{"formula": "rhombohedral Sc2GeSe", "sg": "No. 166", "xc": "DFT-r2SCAN", "ZPE-induced relative change in equilibrium volume [% of volume]": 0.51, "average atomic volume at 300 K [Å^3/atom]": 21.16, "crystal density (300 K) [g/cm3]": 4.74, "bulk modulus K_0 in the static approximation [GPa]": 80, "0 K bulk modulus [GPa]": 78, "300 K bulk modulus [GPa]": 76}
{"formula": "Mo3B2", "sg": "P4/mbm", "xc": "DFT-r2SCAN", "ZPE-induced relative change in equilibrium volume [% of volume]": 0.51, "average atomic volume at 300 K [Å^3/atom]": 11.45, "crystal density (300 K) [g/cm3]": 8.97, "bulk modulus K_0 in the static approximation [GPa]": 313, "0 K bulk modulus [GPa]": 308, "300 K bulk modulus [GPa]": 304, "experiment": "density 9.07 g/cm³ (tetragonal, theoretical density from lattice)"}
{"formula": "hexagonal Mn3Al10", "sg": "No. 194", "xc": "DFT-r2SCAN", "ZPE-induced relative change in equilibrium volume [% of volume]": 0.80, "average atomic volume at 300 K [Å^3/atom]": 15.03, "crystal density (300 K) [g/cm3]": 3.69, "bulk modulus K_0 in the static approximation [GPa]": 101, "0 K bulk modulus [GPa]": 98, "300 K bulk modulus [GPa]": 95, "experiment": "density 3.708 g/cm³ (X-ray)"}
{"formula": "Fe3Ge", "sg": "Pm-3m", "xc": "DFT-r2SCAN", "ZPE-induced relative change in equilibrium volume [% of volume]": 0.54, "average atomic volume at 300 K [Å^3/atom]": 12.44, "crystal density (300 K) [g/cm3]": 8.02, "bulk modulus K_0 in the static approximation [GPa]": 159, "0 K bulk modulus [GPa]": 156, "300 K bulk modulus [GPa]": 151, "experiment": "Fe3Ge (P63/mmc): volume 12.21 Å³/atom (diffraction)"}
{"formula": "hexagonal CaCdGe", "sg": "No. 189", "xc": "DFT-r2SCAN", "ZPE-induced relative change in equilibrium volume [% of volume]": 0.52, "average atomic volume at 300 K [Å^3/atom]": 23.36, "crystal density (300 K) [g/cm3]": 5.33, "bulk modulus K_0 in the static approximation [GPa]": 56, "0 K bulk modulus [GPa]": 54, "300 K bulk modulus [GPa]": 52}
{"formula": "Ni2HfGa", "sg": "Fm-3m", "xc": "DFT-r2SCAN", "ZPE-induced relative change in equilibrium volume [% of volume]": 0.39, "average atomic volume at 300 K [Å^3/atom]": 13.83, "crystal density (300 K) [g/cm3]": 10.98, "bulk modulus K_0 in the static approximation [GPa]": 176, "0 K bulk modulus [GPa]": 174, "300 K bulk modulus [GPa]": 168, "experiment": "volume 13.81 Å³/atom (diffraction)"}
{"formula": "B20 CoSi", "sg": "P213", "xc": "DFT-r2SCAN", "ZPE-induced relative change in equilibrium volume [% of volume]": 0.62, "average atomic volume at 300 K [Å^3/atom]": 10.64, "crystal density (300 K) [g/cm3]": 6.79, "bulk modulus K_0 in the static approximation [GPa]": 245, "0 K bulk modulus [GPa]": 239, "300 K bulk modulus [GPa]": 234, "experiment": "density 6.571 g/cm³ (FeSi type, X-ray), bulk modulus 207 GPa"}
{"formula": "rhombohedral ZrTiN2", "sg": "No. 166", "xc": "DFT-r2SCAN", "ZPE-induced relative change in equilibrium volume [% of volume]": 0.67, "average atomic volume at 300 K [Å^3/atom]": 10.90, "crystal density (300 K) [g/cm3]": 6.37, "bulk modulus K_0 in the static approximation [GPa]": 268, "0 K bulk modulus [GPa]": 262, "300 K bulk modulus [GPa]": 258}
{"formula": "cubic TiW3", "sg": "No. 225", "xc": "DFT-r2SCAN", "ZPE-induced relative change in equilibrium volume [% of volume]": 0.22, "average atomic volume at 300 K [Å^3/atom]": 15.86, "crystal density (300 K) [g/cm3]": 15.69, "bulk modulus K_0 in the static approximation [GPa]": 260, "0 K bulk modulus [GPa]": 258, "300 K bulk modulus [GPa]": 256}
{"formula": "hexagonal YPtAs", "sg": "No. 194", "xc": "DFT-r2SCAN", "ZPE-induced relative change in equilibrium volume [% of volume]": 0.31, "average atomic volume at 300 K [Å^3/atom]": 20.40, "crystal density (300 K) [g/cm3]": 9.74, "bulk modulus K_0 in the static approximation [GPa]": 113, "0 K bulk modulus [GPa]": 112, "300 K bulk modulus [GPa]": 109}
{"formula": "tetragonal Zr5Te4", "sg": "No. 87", "xc": "DFT-r2SCAN", "ZPE-induced relative change in equilibrium volume [% of volume]": 0.32, "average atomic volume at 300 K [Å^3/atom]": 25.71, "crystal density (300 K) [g/cm3]": 6.94, "bulk modulus K_0 in the static approximation [GPa]": 72, "0 K bulk modulus [GPa]": 71, "300 K bulk modulus [GPa]": 69, "experiment": "volume 24.74 Å³/atom (293 K, diffraction)"}
{"formula": "tetragonal Ba3Nb2O7", "sg": "No. 139", "xc": "DFT-r2SCAN", "ZPE-induced relative change in equilibrium volume [% of volume]": 0.60, "average atomic volume at 300 K [Å^3/atom]": 15.28, "crystal density (300 K) [g/cm3]": 6.43, "bulk modulus K_0 in the static approximation [GPa]": 140, "0 K bulk modulus [GPa]": 136, "300 K bulk modulus [GPa]": 133}
{"formula": "orthorhombic TiB (titanium monoboride)", "sg": "No. 62", "xc": "DFT-r2SCAN", "ZPE-induced relative change in equilibrium volume [% of volume]": 0.74, "average atomic volume at 300 K [Å^3/atom]": 10.70, "crystal density (300 K) [g/cm3]": 4.55, "bulk modulus K_0 in the static approximation [GPa]": 214, "0 K bulk modulus [GPa]": 209, "300 K bulk modulus [GPa]": 207, "experiment": "volume 10.67 Å³/atom (diffraction), density 4.56 g/cm³ (orthorhombic, theoretical (X-ray) density)"}
{"formula": "Ti3Al", "sg": "P63/mmc", "xc": "DFT-r2SCAN", "ZPE-induced relative change in equilibrium volume [% of volume]": 0.46, "average atomic volume at 300 K [Å^3/atom]": 16.71, "crystal density (300 K) [g/cm3]": 4.24, "bulk modulus K_0 in the static approximation [GPa]": 121, "0 K bulk modulus [GPa]": 119, "300 K bulk modulus [GPa]": 117, "experiment": "volume 16.72 Å³/atom (300 K, diffraction), density 4.2 g/cm³, bulk modulus 113 GPa"}
{"formula": "orthorhombic Nb3B4", "sg": "No. 71", "xc": "DFT-r2SCAN", "ZPE-induced relative change in equilibrium volume [% of volume]": 0.67, "average atomic volume at 300 K [Å^3/atom]": 10.55, "crystal density (300 K) [g/cm3]": 7.24, "bulk modulus K_0 in the static approximation [GPa]": 282, "0 K bulk modulus [GPa]": 276, "300 K bulk modulus [GPa]": 274, "experiment": "volume 10.97 Å³/atom (diffraction), density 7.277 g/cm³ (X-ray density)"}
{"formula": "hexagonal LaRu3B2", "sg": "No. 191", "xc": "DFT-r2SCAN", "ZPE-induced relative change in equilibrium volume [% of volume]": 0.52, "average atomic volume at 300 K [Å^3/atom]": 13.72, "crystal density (300 K) [g/cm3]": 9.36, "bulk modulus K_0 in the static approximation [GPa]": 220, "0 K bulk modulus [GPa]": 216, "300 K bulk modulus [GPa]": 212, "experiment": "volume 13.63 Å³/atom (diffraction)"}
{"formula": "Mn5B3", "sg": "I4/mcm", "xc": "DFT-r2SCAN", "ZPE-induced relative change in equilibrium volume [% of volume]": 0.93, "average atomic volume at 300 K [Å^3/atom]": 9.24, "crystal density (300 K) [g/cm3]": 6.90, "bulk modulus K_0 in the static approximation [GPa]": 191, "0 K bulk modulus [GPa]": 180, "300 K bulk modulus [GPa]": 174}